Calculated properties

According to r²SCAN+rVV10, orthorhombic Ga3 P1 Sb2 (Imm2, No. 44) (biaxially strained by -1.2% in the (010) plane) has an energy relative to the unstrained structure of 3.494 meV atom⁻¹ and a mean biaxial stress (tension positive) of -1.743 GPa. As measured, TaN (P63/mmc) has a volume of 9.89 Å³/atom (diffraction). At the PET-MAD-S 1.6 (machine-learned potential) level, hexagonal tantalum nitride (P63/mmc, No. 194) shows an average volume per atom of 10.7 Å^3/atom. At the GGA-PBEsol level, monoclinic ordered PbS0.5Se0.5 (P2/m, No. 10) (biaxially strained by +1% in the (010) plane) shows an average volume per atom of 27.4 Å^3/atom. At the r²SCAN level, rhombohedral B2 Hg1 O6 Sr2 (R-3m, No. 166) (biaxially strained by -1% in the (0001) plane) shows an average volume per atom of 13.0 Å^3/atom. According to PET-OMAD-S (machine-learned potential), trigonal ordered Si0.125Ge0.875 (P3m1, No. 156) has an average volume per atom of 22.4 Å^3/atom. At the GGA-PBEsol level, cubic As1 Cu4 Mg4 P3 (P-43m, No. 215) shows a calculated Eg (direct) of 0.458 eV. At the r²SCAN level, MgZnSe2 (Cm) shows a hole conductivity effective mass (directional harmonic mean) of 0.456 m_e. According to GGA-PBEsol, SiC3 (Imm2) has an average volume per atom of 8.1 Å^3/atom.